Computed values

With anisotropic Eliashberg theory in r2SCAN, we obtain for Tc₂RuC (technetium ruthenium carbide) (P-3m1, #164) a Tc (anisotropic Eliashberg, r2SCAN) of 2.4 K. With HSE06, we obtain for NaZnSb (sodium zinc antimonide) (Pnma, #62) a calculated lowest direct bandgap of 0.94 eV. With r2SCAN, we obtain for NaSbO₂ (C2/m, #12) a volume per atom of 15.7 A^3/atom. With r2SCAN, we obtain for intermetallic MnGa₄ (Im-3m, #229) a D_calc of 6.42 g/cm^3, an E_compound − E_competing phases of -36 meV atom⁻¹, a cohesive energy of 3.06 eV atom⁻¹ and a DOS at the Fermi level of 0.22 per eV per atom. With r2SCAN, we obtain for intermetallic YPt₂Sn (P6₃/mmc, #194) a spectral bandwidth of optical hyperbolicity of 0.00 eV, a CIE 1976 a,b chroma of 13, a color coordinate L* of 71, a CIELAB red–green component of 8, a yellowness (b*) of 10 and a lowest principal plasma energy of 3.13 eV. With r2SCAN+rVV10, we obtain for ZrNBr (Pmmn) a D_calc of 4.77 g/cm^3, an E_compound − E_competing phases of 43 meV atom⁻¹ and a cohesive energy of 5.99 eV atom⁻¹. Calculations on LaYTe (I4/mmm) with linear response in PBEsol yield a λe-ph of 0.88. With HSE06, we obtain for LiHCl₂ (Pmn2₁, #31) a calculated bandgap energy of 7.51 eV. With PBEsol, we obtain for Mo₂NH (I4₁/amd, #141) a calculated bandgap energy of 0.00 eV. Calculations on Tl₂Ac₂SnTe₅ (thallium actinium tin telluride) (Cm, #8) with r2SCAN+rVV10 yield a formation energy per atom of -1.10 eV atom⁻¹. Calculations on rock-salt TiC (Fm-3m, #225) with r2SCAN yield a formation energy per atom of -0.98 eV atom⁻¹. In experiments on it, the formation enthalpy is -184.1 kJ/mol (298.15 K, oxygen bomb calorimetry). With r2SCAN, we obtain for Y₂O₂Se (P-3m1, #164) a static relative permittivity of 13.5. Calculations on 2H-TaSe2 (P63/mmc) with r2SCAN yield a calculated lowest direct bandgap of 0.29 eV. Calculations on K₂TeS₂ (Imm2, #44) with DD-r2SCANH with spin-orbit coupling yield a lowest direct band-to-band transition energy minus band gap in DD-r2SCANH of 0.06 eV. With r2SCAN+rVV10, we obtain for β-NaFeO2-type MgSnN₂ a D_calc of 5.14 g/cm^3, an E_compound − E_competing phases of -141 meV atom⁻¹ and a cohesive energy of 4.28 eV atom⁻¹. Calculations on CaHF (F-43m, #216) with r2SCAN+rVV10 yield a formation energy per atom of -2.46 eV atom⁻¹. With r2SCAN, we obtain for Li₁₇Sr₆Si₆ (lithium strontium silicide) (Fm-3m, #225) a volume per atom of 21.4 A^3/atom. With r2SCAN+rVV10, we obtain for Sr₂Y₅As₅ (strontium yttrium arsenide) (R-3m, #166) a magnetic moment of 0.00 μB per atom. Calculations on Cs₂HfSe₂S (Cmcm, #63) with the Bethe-Salpeter equation (on r2SCAN's bands) yield a BSE-calculated electron–hole binding energy of the lowest-lying spin-singlet exciton of 0.567 eV and an exciton singlet–triplet splitting of 83.8 meV. Calculations on Sn₃SbP₄ (Pm-3m, #221) with r2SCAN yield a D_calc of 5.81 g/cm^3 and a DOS at the Fermi level of 0.294 per eV per atom. Calculations on Sr₃Hf₂(CN₂)₇ (C222₁, #20) with r2SCAN yield a volume per atom of 16.2 A^3/atom. With HSE06, we obtain for SnI₂ (tin iodide) (Pmmn, #59) a calculated bandgap energy of 1.78 eV. Measurements on SnI2 (C2/m) find a band gap of 2.4 eV. Calculations on Zr₃Te (zirconium telluride) (I-4, #82) with r2SCAN+rVV10 yield a highest Drude plasma frequency along any direction of 1.46 eV and a plasma frequency spread Δωp (max − min) of 0.21 eV. With r2SCAN, we obtain for FeNiBeSi₂ (iron nickel beryllium silicide) (P3m1, #156) a volume per atom of 11.3 A^3/atom. Calculations on RbTlSb2Te4 (P2/m) with r2SCAN+rVV10 yield a volume per atom of 35.2 A^3/atom. With derived from perturbation theory for the dielectric response (r2SCAN), we obtain for ZrTi₂S₆ (zirconium titanium sulfide) (C2/m, #12) a greatest of the three principal refractive indices of 3.88 and a maximum principal value of the zirconium Born effective charge tensor of 8.55 e. Calculations on KBa7 (Im-3m) with PBEsol, Reuss's bound at 300 K yield a Reuss-averaged bulk modulus at 300 K (PBEsol) of 7.9 GPa. With r2SCAN, we obtain for K₂Cd₂SnAs (potassium cadmium tin arsenide) (P4mm, #99) a magnetic moment of 0.00 μB per atom. Calculations on B2 ZrZn with r2SCAN yield a volume per atom of 18.4 A^3/atom. Measurements on ZrZn (Pm-3m) find a volume of 18.56 Å³/atom (diffraction). With r2SCAN+rVV10, we obtain for CsSnS₃ (cesium tin sulfide) (P-1, #2) a magnetic moment of 0.00 μB per atom. With phonons alone in r2SCAN, at 300 K, we obtain for ThPt (Cmcm) an electronic mean free path ℓ at T = 300 K calculated with r²SCAN of 9.3 nm. Calculations on LiAs₃O₄Cl₂ (Pc, #7) with r2SCAN+rVV10 yield a formation energy per atom of -1.39 eV atom⁻¹.